Simulation summary

We ran DFT-PBE on wurtzite indium antimonide (-0.5% equibiaxial strain in (11-20)) and found that its lattice constant a is 4.668 Å, its lattice constant c is 7.661 Å, its density is 5.411 g/cm³, its mean distance to the nearest neighbour is 2.864 Å, its shortest distance from Sb to its first shell of neighbours is 2.864 Å and its longest distance from Sb to its first shell of neighbours is 2.871 Å. When InSb (P63mc) is measured, a = 4.571, c = 7.522 Å (nanostructure, X-ray diffraction). When unstrained InSb (zincblende, F-43m) is measured, the density is 5.7751 g/cm³ (300 K).

We ran DFT (r2SCAN) on cubic NbMnCoAl intermetallic in No. 216 and found that its electron effective mass is 1.00 electron masses.

When hexagonal ordered Si$_{0.5}$Ge$_{0.5}$ in No. 187 is calculated with GLLB-SC, the calculated smallest direct gap is 0.893 eV.

When gamma-copper(I) iodide is calculated with PBEsol+D3(BJ), the calculated band gap is 1.25 eV. When CuI (F-43m) is measured, the band gap is 3.0 eV (approximate).

When orthorhombic TiGeO$_{4}$ in No. 65 (+1% equibiaxial strain in (010)) is calculated with rigid-ion Morse (force field), the energy relative to the unstrained cell is 3.656 meV/atom and the mean in-plane stress, positive in tension is 5.792 GPa.

When tetragonal In$_{2}$SbBi in No. 99 is calculated with DFT (LDA), the volume is 28.3 Å³ per atom.

When tetragonal diindium pentatelluride in No. 87 (under uniaxial strain of +2.25% in the [001] direction, other dimensions fixed) is calculated with DFT (LDA), the energy relative to the unstrained cell is 2.937 meV/atom and the uniaxial stress, positive in tension is 1.252 GPa.

We ran DFT (r2SCAN) on Mn2SbNbO6 in Cmcm and found that its magnetic moment is 0.00 μB per atom.

When B2 cesium bromide (at 2 GPa) is calculated with SCAN, the calculated smallest direct gap is 5.269 eV. As measured, CsBr (CsCl type, Pm-3m) at ambient pressure has a band gap of 7.3 eV (mostly low-temperature values).

When MgCdZn2S4 in P3m1 is calculated with DFT-PBE, the formation energy is -0.89 eV per atom.

When tetragonal Hf$_{2}$GeSiO$_{8}$ in No. 82 is calculated with MACE-MPA-0 (machine-learned potential), the bulk modulus is 223 GPa.

We ran DFT-PBEsol on Hf2Au3In3 in Amm2 and found that its mean distance to the nearest neighbour is 2.904 Å, its lattice constant a is 4.826 Å, its lattice constant b is 6.225 Å, its lattice constant c is 10.36 Å and its mean distance from the In site to its 12 nearest neighbours is 3.030 Å.

When rhombohedral lithium gold copper antimonide Li$_{4}$AuCuSb$_{2}$ in No. 160 (+2% equibiaxial strain in (0001)) is calculated with PBE0, the calculated band gap is 1.04 eV.

When SrPbSn2O6 in Pmm2 is calculated with DFT-PBE (remark: doubtful), the calculated band gap is 1.02 eV.

We ran DFT-PBEsol on orthorhombic barium chloride in No. 62 (ε$_{biax}$ = -2.25% in the (100) plane, all other strains zero) (remark: without LO-TO splitting) and found that its highest zone-center phonon is 221 cm⁻¹.

When tetragonal SnGeSi$_{2}$N$_{4}$ in No. 82 is calculated with MACE-MPA-0 (machine-learned potential) (remark: doubtful: it relaxed to a cell whose proportions differ from the given one's by over 8%), the volume is 12.9 Å³ per atom.